Simulation summary

NaCl-type sodium hydride
functional: PET-OMAD-S (machine-learned potential)
remark: without LO-TO splitting
highest-frequency Γ mode without LO–TO splitting: 481 cm⁻¹
experiment: highest zone-centre phonon = 500.3 cm⁻¹ (powder, zone-centre TO phonon)

D022 NbAl3 [I4/mmm]
functional: GGA-PBE
atomic volume: 16.0 Å³/atom

rock-salt SrSe [Fm-3m], -0.8% uniaxial strain along [110]
functional: GGA-PBEsol
Poisson's ratio (Voigt–Reuss–Hill average): 0.237
polycrystalline longitudinal sound velocity: 4.279 km/s
shear sound speed (polycrystalline): 2.512 km/s
θ_D from elastic constants: 267.9 K

MoPt2-type VPt2
functional: DFT-LDA
atomic volume: 13.9 Å³/atom
experiment: volume = 14.39 Å³/atom (diffraction)